* SnSi5C6 (P3m1), (10-10) in-plane biaxial strain of +0.75%: PBEsol theoretical direct gap E_g,dir 2.440 eV
* CdSnO3 (R32): WC theoretical direct gap E_g,dir 0.632 eV [experimental value: CdSnO3 (Pnma): optical gap = 3.0 eV (at an unstated temperature)]
* ordered ZrS1.5Se0.5 (P3m1), keeping the Sn2S3Se lattice: r2SCAN theoretical direct gap E_g,dir 1.388 eV
* gray Se, pressure: 1 GPa: LAK theoretical direct gap E_g,dir 1.484 eV [experimental value: Se (P3221) at ambient pressure: smallest direct gap = 1.95 eV (at an unstated temperature)]
* Li2PdO2 (Immm): PBE theoretical direct gap E_g,dir 1.685 eV
* RbCl (Fm-3m), keeping the KCl lattice: PBE theoretical direct gap E_g,dir 5.308 eV [experimental value: unstrained RbCl (rocksalt, Fm-3m): band gap = 8.2 eV (80 K, direct, Γ15(3/2)-Γ1 interband threshold, optical absorption)]
* AlNbO4 (P21/c), at 9 GPa: HSE06@PBE theoretical direct gap E_g,dir 4.308 eV
* ZrPtSe2Te2, 2D sheet: HSEsol (remark: doubtful: the step to a band edge, which was taken from another method's bands, may not hold here) theoretical direct gap E_g,dir 1.000 eV
* As2S3, 2D sheet: HSE06@PBE theoretical direct gap E_g,dir 1.720 eV
* Ge2SbScSe5, sheet: HSE06 theoretical direct gap E_g,dir 0.957 eV
* ordered W0.5Mo0.5S2 (Pmma), keeping the WMoSe4 lattice: HSE06@PBE theoretical direct gap E_g,dir 1.888 eV [experimental value: unstrained W0.5Mo0.5S2 (alloy, P63/mmc): smallest direct gap = 1.86 eV (300 K, A exciton transition energy, exciton binding not added)]
* Sn3N4 (P31c): PBE+D3(BJ) theoretical direct gap E_g,dir 0.523 eV [experimental value: Sn3N4 (γ, spinel, Fd-3m): band gap = 1.6 eV (direct, approximate)]
* cubic LaAlO3 (Pm-3m), (001) in-plane biaxial strain of +0.8%: r2SCAN+rVV10 theoretical direct gap E_g,dir 3.995 eV [experimental value: unstrained LaAlO3 (R-3c): band gap = 5.6 eV (single crystal, optical measurement)]
* ordered PbHf0.5Zr0.5O3 (R3m): PBEsol theoretical direct gap E_g,dir 2.948 eV
* InTe (R3m): PBE+D3(BJ) theoretical direct gap E_g,dir 0.204 eV [experimental value: InTe (tetragonal TlSe-type, I4/mcm): band gap = 0.4 eV (77 K, scanning tunnelling spectroscopy)]
* ordered W0.25Mo0.75STe (Pm), (001) in-plane biaxial strain of +3%: GW (G₀W₀@PBEsol) theoretical direct gap E_g,dir 1.321 eV
* Rb2AgInF6 (Fm-3m): HSE06@PBE theoretical direct gap E_g,dir 3.602 eV
* BaNCTeCl (P2_1/m): mBJ theoretical direct gap E_g,dir 3.342 eV
* RbAgO (I4/mmm), keeping the CsAgO lattice: HSE06@PBE theoretical direct gap E_g,dir 2.865 eV
* zinc-blende AlP (F-43m), (111) in-plane biaxial strain of +0.8%: WC theoretical direct gap E_g,dir 2.803 eV [experimental value: unstrained AlP (F-43m): smallest direct gap = 3.62 eV]
* willemite-II Si3N4 (I-43d), at 16 GPa: WC theoretical direct gap E_g,dir 4.184 eV [experimental value: Si3N4 (Fd-3m) at ambient pressure: band gap = 4.85 eV (powder, soft X-ray emission and absorption)]
* YScGaN3 (Cmmm): PBE theoretical direct gap E_g,dir 0.587 eV
* MgCdHfGeO6 (R3): revPBE theoretical direct gap E_g,dir 3.160 eV
* NaBiS2 (R-3m): HSE06 theoretical direct gap E_g,dir 2.266 eV [experimental value: NaBiS2 (alloy, Fm-3m): band gap = 1.4 eV (nanostructure, optical absorption)]